VTaSe4 (space group P-6m2) (spins alternating (0001) planes) was studied in PBE+D3(BJ), where its volume per atom equals 20.4 A^3/atom.

Within GGA-PBEsol, MnFeNi2 (space group Pmmm) is found to have a ΔH_f of -0.04 eV atom⁻¹.

Within LDA, lanthanum niobate (space group P-4m2) is found to have a calculated band-gap energy of 1.26 eV. Measurements on LaNbO4 (monoclinic fergusonite, C2/c) find a band gap of 4.35 eV (powder, UV-vis diffuse reflectance).

Within GGA-PBEsol, iron (space group Fm-3m) (spins alternating (001) planes) (remark: doubtful) is found to have a maximum site-projected spin moment of 1.277 μB. Experiment gives Fe (γ (fcc), Fm-3m) an ordered moment of 0.7 μB (for Fe, approximate, metastable γ-Fe at low temperature).

An atomically thin sheet of Mo2Se2TeS (+3% biaxial strain in its plane) was studied in GGA-PBE, where its strain-induced change in total energy equals 21.48 meV/atom and its avg. in-plane σ_2D (tension > 0) equals 3.261 N/m.

Zn4S2SeTe (space group P3m1) was studied in PET-OMat-S (machine-learned potential), where its volume per atom equals 23.3 A^3/atom.

Within GGA-PBE, InAl2NSb2 (space group I-4m2) is found to have a calculated band-gap energy of 0.00 eV.

Within GGA-PBEsol, ordered Mg0.5Zn0.5S (space group R3m) is found to have a ρ_calc of 3.064 g/cm³, an average nearest-neighbour interatomic distance of 2.352 Å, a unit cell dimension a of 3.886 Å, a c lattice constant of 19.13 Å and an average nearest-neighbor distance at the 4-coordinate Mg site of 2.417 Å.

Within rSCAN, HfTiV2O8 (space group C222) is found to have a volume per atom of 11.7 A^3/atom.

Within LDA, WZrS3Se (space group P3m1) is found to have a near-Fermi-level density of states (DOS, window half-width ≈ 0.2 eV) of 0.282 states/eV per atom.

Zn3S2Se (space group P3m1) (+1.2% biaxial strain in the (11-20) plane) was studied in GGA-PBE, where its m_h* (harmonic average over directions) equals 0.328 m_e, its strain-induced change in total energy equals 2.147 meV/atom and its mean in-plane stress (negative in compression) equals 1.476 GPa.

LiZn4PBi2 (space group P4/mmm) was studied in GGA-PBEsol, where its ρ_calc equals 5.620 g/cm³, its average nearest-neighbour interatomic distance equals 2.616 Å, its unit cell dimension a equals 4.272 Å, its c lattice constant equals 11.61 Å and its average nearest-neighbor distance at the 2-coordinate Zn site equals 2.555 Å.

PZT 60/40 (space group Cm) (+1% uniaxial strain along [100]) was studied in GGA-PBEsol, where its largest Pb–ligand distance in the first coordination shell equals 2.931 Å and its mean ε_trans equals -0.434 %.

Ti2CN (space group R-3m) (+1.2% uniaxial strain along [1-100]) was studied in GGA-PBE, where its unit cell dimension a equals 3.058 Å, its c lattice constant equals 14.85 Å, its ρ_calc equals 5.081 g/cm³, its average nearest-neighbour interatomic distance equals 2.143 Å, its d_min(Ti–first shell) equals 2.141 Å and its largest Ti–ligand distance in the first coordination shell equals 2.170 Å.

IrCu (space group P4/mmm) was studied in MACE-MPA-0 (machine-learned potential), where its G_VRH equals 65.58 GPa, its Young's modulus E in the Hill approximation equals 178.8 GPa, its C11 equals 356.0 GPa, its C12 equals 175.4 GPa, its C13 equals 186.0 GPa and its C33 equals 219.1 GPa.

Within GGA-PBE, Cd3Al2O6 (space group R3m) is found to have a volume per atom of 13.0 A^3/atom.

Within GFN1-xTB (tight binding), GeSi11 (space group P3m1) is found to have a calculated band-gap energy of 0.40 eV.

BaSrHf2O6 (space group P4/mmm) (+2% uniaxial strain along [010]) was studied in SevenNet-0 (machine-learned potential), where its strain-induced change in total energy equals 4.189 meV/atom and its uniaxial stress (tension positive) equals 4.627 GPa.

A sheet of Re3Se5S was studied in GGA-PBE, where its average nearest-neighbour interatomic distance equals 2.478 Å, its thickness between the outermost atoms equals 3.637 Å, its unit cell dimension a equals 5.708 Å and its average nearest-neighbor distance at the 6-coordinate Re site equals 2.534 Å.

Within GGA-PBE, BST50 (space group Imm2) (+3.6% biaxial strain in the (010) plane) is found to have a volume per atom of 13.6 A^3/atom.

Within LDA, Sn4C3Ge (space group R3m) is found to have a near-Fermi-level density of states (DOS, window half-width ≈ 0.2 eV) of 0.188 states/eV per atom.

Ni2CuSn (space group Pm-3m) was studied in GGA-PBE, where its ΔH_f equals -0.03 eV atom⁻¹.

ordered CdS0.5Se0.5 (space group P3m1) (-1.5% uniaxial strain along [0001]) was studied in PET-OMAD-S (machine-learned potential), where its frequency of the lowest Γ-point optical mode (negative values denote imaginary frequencies) equals 35.35 cm-1.

Within PBE+D3(BJ), ScTaS2Te2 (space group P3m1) is found to have a unit cell dimension a of 3.501 Å, a c lattice constant of 13.26 Å, a ρ_calc of 6.431 g/cm³ and an average nearest-neighbour interatomic distance of 2.619 Å.

PbTaSbO6 (space group F-43m) was studied in GGA-PBE, where its ΔH_f equals -1.82 eV atom⁻¹.

Within LDA, cubic indium(III) nitride (+1% uniaxial strain along [111]) is found to have a volume per atom of 15.4 A^3/atom. In the lab, unstrained InN (P63mc) shows a volume of 15.39 Å³/atom (diffraction).

Within MACE-MPA-0 (machine-learned potential), Pt3NiGeSi3 (space group Pm) (+0.8% biaxial strain in the (001) plane) is found to have a volume per atom of 15.1 A^3/atom.

Within GFN1-xTB (tight binding), B4NP3 (space group R3m) (remark: without LO-TO splitting) is found to have a highest optical phonon frequency at Γ of 933 cm-1.

Within GGA-PBE, Si2GeN4 (space group P21/m) (+1% uniaxial strain along [010]) (remark: doubtful) is found to have a m_e* of 0.44 m_e.

Within Stillinger-Weber (force field), an atomically thin sheet of ordered W0.5Mo0.5S2 (+0.5% biaxial strain in its plane) (remark: without LO-TO splitting) is found to have a highest optical phonon frequency at Γ of 498 cm-1.

CuSbOS (space group R3m) (at 2 GPa) was studied in PBE+U+D3, where its calculated lowest direct band-gap energy E_dir equals 1.848 eV.

SnMoS4 (space group P2/m) was studied in r2SCAN+rVV10, where its calculated band-gap energy equals 0.00 eV.